GaCuPCl in R3m, #160, +3% [0001] uniaxial strain | PBE | mean ε_trans -0.501 %
tungsten sulfoselenide in P-6m2, #187, -2.4% isotropic strain within the (0001) plane | GFN1-xTB (tight binding) | average electron effective mass 0.66 mₑ
CsCl-type MnNi | RPBE | net magnetization 0.0 Bohr magnetons per atom
hexagonal molybdenum ditelluride, at 0.5 GPa | r²SCAN+rVV10 | harmonic average of the effective mass of holes over crystal directions 1.325 mₑ
inverse Heusler NiFe2Si, at 5 GPa | LDA | net magnetization 1.0 Bohr magnetons per atom [measured: NiFe2Si (inverse Heusler, Hg2CuTi type, F-43m) at ambient pressure: saturation moment per atom = 1.025 μB (SQUID magnetometry)]
molybdenum in Im-3m, #229 | PBE | DOS near E_F (about ±0.2 eV) 0.622 states/eV per atom | average Fermi velocity 7.977 10⁵ m/s
Ag-Cu-Al compound AgCuAl in P3m1, #156 | optB88-vdW | DOS near E_F (about ±0.2 eV) 0.299 states/eV per atom | average Fermi velocity 9.699 10⁵ m/s
Zn2PBr, 2D form, -1.5% uniaxial strain along the shortest lattice vector | PBEsol (remark: doubtful) | electron affinity 4.0 eV
Pd-Co-Ni compound PdCoNi2 in F-43m, #216 | PBE | volume per atom 12 Å3/atom
BaPbGe2O6 in P4/mmm | PBEsol+U | DOS near E_F (about ±0.2 eV) 0.179 states/eV per atom
Mg4PTe2Br in Pmm2 | PET-MAD-S 1.6 (machine-learned potential) | Hill shear modulus 11.03 GPa | Young's modulus E in the Hill approximation 29.42 GPa
magnesium silicon arsenide in Pna2_1, #33 | vdW-DF-cx | average electron effective mass 0.40 mₑ
hcp Cu in P63/mmc, +2% uniaxial strain along [11-20] | EAM (force field) (remark: without LO-TO splitting) | ω_max(Γ) 255 cm⁻¹
ordered Mg0.5Zn0.5O in P3m1, #156, +1% isotropic strain within the (0001) plane | GW (G0W0 from PBE) | calculated minimum vertical band gap 3.076 eV [measured: Mg0.5Zn0.5O (alloy, P63mc): band gap = 4.5 eV (film)]
ZrHfSi2O8 in I-4m2, #119, -1.6% [100] uniaxial strain | HSE06@PBE | calculated bandgap 7.0 eV
Ga4In4SSe7 in P3m1, #156, +1.5% isotropic strain within the (0001) plane | PBE+D3(BJ) | calculated bandgap 0.2 eV
RuCo3Si4 in R3 | PBE | volume per atom 12 Å3/atom
Ti-Pd-Ag-Al compound TiPdAgAl in F-43m, #216 | PET-MAD-S 1.6 (machine-learned potential) | lowest optical-branch frequency at the BZ center (negative for an imaginary mode) 147.1 cm⁻¹
ZnSiCl6 in P3 | PBEsol+D3(BJ) | average electron effective mass 1.18 mₑ
ordered Ge0.75Si0.25 in P3m1, #156, +1.2% [11-20] uniaxial strain | PBEsol | mean ε_trans -0.265 %
Sb4S3Te3 in C2/m | LDA (remark: doubtful: it includes the strain energy of another functional's geometry) | enthalpy of formation -0.2 eV per atom
tantalum phosphide in P-6m2, #187 | PBE | enthalpy of formation -1.0 eV per atom
V2W3N5 (vanadium tungsten nitride) in P-6m2, #187 | vdW-DF-cx (remark: doubtful: it includes the strain energy of another functional's geometry) | enthalpy of formation -1.0 eV per atom
2H-tin disulfide in P-3m1, #164 | rev-vdW-DF2 (remark: without LO-TO splitting) | ω_max(Γ) 319 cm⁻¹ [measured: highest zone-centre phonon = 339 cm⁻¹ (single crystal, room-temperature far-infrared reflectivity)]
Cu2ScGaO4 (copper scandium gallium oxide) in P-3m1, #164 | vdW-DF-C09 | lowest optical-branch frequency at the BZ center (negative for an imaginary mode) 43.41 cm⁻¹
Pd6TiGe3Si3 in P3m1, #156 | RPBE (remark: not the ground state) | net magnetization 0.1 Bohr magnetons per atom
yuanjiangite (SnAu) | PET-MAD-S 1.6 (machine-learned potential) (remark: without LO-TO splitting) | ω_max(Γ) 160 cm⁻¹
ZnGe2SnTe5 in P3m1, #156 | rev-vdW-DF2 | DOS near E_F (about ±0.2 eV) 0.530 states/eV per atom
Ga3P2N in Cmc2_1, #36, +0.8% [001] uniaxial strain | vdW-DF-cx | average electron effective mass 0.12 mₑ
Ru-Ni-Cu compound RuNi2Cu2 in C2/m, #12 | PBE | DOS near E_F (about ±0.2 eV) 1.032 states/eV per atom | DOS spin polarization near E_F -24.60 % | largest on-site spin moment 1.053 μ_B
HfTiO4 in Pc, +1.5% uniaxial strain along [001], other dimensions held | r2SCAN (remark: doubtful) | average electron effective mass 2.61 mₑ
ordered PtS0.5Se1.5 in C2/m, #12 | optB88-vdW (remark: doubtful: it relaxed to a cell whose proportions differ from the given one's by over 8%) | volume per atom 22 Å3/atom